Calculated properties

Task: estimate the DFT (r2SCAN) result for MnTa3B3 (space group Cmcm).
Answer: volume per atom 11.3 Å^3/atom

Experiment gives SrCoO3 (Pm-3m) a volume of 11.23 Å³/atom (diffraction).
Task: estimate the DFT (r2SCAN) result for cubic perovskite SrCoO3 (space group Pm-3m).
Answer: volume per atom 11.0 Å^3/atom

Q: What does r2SCANh give for Ca4Sn3O10 (space group Cmce)?
A: The volume per atom is 14.4 Å^3/atom.

When NbNaO3 (R3c) is measured, the volume is 11.93 Å³/atom (84 K, diffraction).
Q: What does DFT (r2SCAN) give for rhombohedral NbNaO3 (space group R3c)?
A: The volume per atom is 12.0 Å^3/atom.

Task: estimate the DFT (r2SCAN) result for MnBa3N3 (space group P63/m).
Answer: volume per atom 22.8 Å^3/atom

Q: What does DFT (r2SCAN) give for arsenopyrite-type RuSbTe?
A: The volume per atom is 22.3 Å^3/atom.

Task: estimate the DFT (r2SCAN) result for CdCu2GeTeS3 (space group Cm).
Answer: volume per atom 21.8 Å^3/atom

Q: What does r2SCAN+rVV10 give for NbTe4Br (space group C2/c)?
A: The volume per atom is 30.8 Å^3/atom.

Experiment gives BP (F-43m) a volume of 11.77 Å³/atom (diffraction).
Task: estimate the DFT (r2SCAN) result for zinc-blende BP.
Answer: volume per atom 11.7 Å^3/atom

Q: What does DFT (r2SCAN) give for Fe4CeB4 (space group P42/n)?
A: The volume per atom is 10.6 Å^3/atom.

Task: estimate the r2SCANh result for OsNiCa2O6 (space group P21/c).
Answer: volume per atom 11.2 Å^3/atom

Task: estimate the DFT (r2SCAN) result for TaTiGaO6 (space group P42nm).
Answer: volume per atom 10.7 Å^3/atom

Q: What does r2SCAN+rVV10 give for CaSb2Te4 (space group R-3m)?
A: The volume per atom is 32.9 Å^3/atom.

Q: What does DFT (r2SCAN) give for As2TeSe2 (space group P21/c)?
A: The volume per atom is 29.6 Å^3/atom.

Task: estimate the r2SCAN+rVV10 result for Ag2KTe2 (space group I4/mmm).
Answer: volume per atom 28.7 Å^3/atom

Task: estimate the DFT (r2SCAN) result for Ag3La5 (space group I4/mcm).
Answer: volume per atom 30.9 Å^3/atom

Task: estimate the DFT (r2SCAN) result for CaB2C6 (space group Amm2).
Answer: volume per atom 11.4 Å^3/atom

Experimentally, InKTe2 (I4/mcm) has a volume of 33.53 Å³/atom (diffraction).
Task: estimate the hybrid DFT (HSE06) result for InKTe2 (space group I4/mcm).
Answer: volume per atom 35.4 Å^3/atom

Q: What does DFT (r2SCAN) give for CrNbO4 (space group I41md)?
A: The volume per atom is 10.9 Å^3/atom.

Task: estimate the DFT (r2SCAN) result for Pb2AuSr2 (space group C2/m).
Answer: volume per atom 31.2 Å^3/atom

Q: What does r2SCAN+rVV10 give for SnCdAg2Se3S (space group Cm)?
A: The volume per atom is 26.6 Å^3/atom.

Task: estimate the DFT (r2SCAN) result for NbTi2C3 (space group P-3m1).
Answer: volume per atom 10.5 Å^3/atom

Q: What does DFT (r2SCAN) give for Ga4AuPd3Eu2 (space group P4mm)?
A: The volume per atom is 19.7 Å^3/atom.

Task: estimate the r2SCAN+rVV10 result for Zr3TaSe8 (space group R-3m).
Answer: volume per atom 25.1 Å^3/atom